Simulation summary

We ran LDA on Cu2MoBr6 [No. 148] (-2.4% (0001) biaxial strain) and found that its theoretical electronic band gap is 0.0 eV. We ran AM05 on Ba2SH2 [P-3m1] (at 6 GPa) and found that its theoretical electronic band gap is 2.1 eV. When MgGa2SiN4 [No. 121] is calculated with mTASK, the theoretical electronic band gap is 4.0 eV. We ran optB88-vdW on TiPdPt [P63/mmc] and found that its theoretical electronic band gap is 0.0 eV. When Rb4BeP2 [No. 166] is calculated with r2SCAN, the theoretical electronic band gap is 1.3 eV. We ran HSEsol on LaHg3Al [I4mm] (+1% biaxial strain in the (001) plane, other dimensions held) and found that its theoretical electronic band gap is 0.0 eV. When LaYGaGe [No. 5] is calculated with HSEsol+SOC, the theoretical electronic band gap is 0.0 eV. We ran HSE12s on SrIr2B2 [No. 70] and found that its theoretical electronic band gap is 0.0 eV. When BaMg [No. 221] is calculated with HSE06, the theoretical electronic band gap is 0.0 eV. When GaAl2NP2 [No. 8] is calculated with M08-HX, the theoretical electronic band gap is 3.3 eV. When MgGa2Se2STe [No. 1] is calculated with r2SCAN, the theoretical electronic band gap is 2.3 eV. When Cd4SnTe5 [No. 139] is calculated with HISS, the theoretical electronic band gap is 0.0 eV. When α-lithia is calculated with PBEsol, the theoretical electronic band gap is 4.9 eV. Measurements on Li2O (Fm-3m) find a band gap of 8.0 eV. When HfTiGeSi3 [No. 5] is calculated with HISS, the theoretical electronic band gap is 0.0 eV. We ran LDA on MgZn4Te5 [No. 82] and found that its theoretical electronic band gap is 1.2 eV. We ran r2SCAN on HgBiP [No. 160] (remark: doubtful: it relaxed to a cell whose proportions differ from the given one's by over 8%) and found that its theoretical electronic band gap is 0.0 eV. When In2S3 (indium sulphide) [No. 44] is calculated with HSE12, the theoretical electronic band gap is 2.2 eV. In the lab, In2S3 (β, I41/amd) shows a band gap of 2.0 eV. We ran mBJ on GaAlN2 [No. 160] and found that its theoretical electronic band gap is 3.6 eV. When MgZn3S2Te2 [No. 160] is calculated with r2SCAN+SOC, the theoretical electronic band gap is 0.7 eV. We ran HSE06 on Sc2MgZn [No. 123] (fixed Sc2AgZn cell) and found that its theoretical electronic band gap is 0.0 eV. When BiSF [P63mc] is calculated with HSE06, the theoretical electronic band gap is 2.3 eV. When GeSi7 [No. 25] is calculated with HSE06, the theoretical electronic band gap is 1.1 eV. When Mg3Sc3Au2 [P-62m] (on the lattice of Mg3Sc3Rh2) is calculated with HSE06, the theoretical electronic band gap is 0.0 eV. When MgBe2P2 [No. 164] is calculated with r2SCANh, the theoretical electronic band gap is 1.5 eV.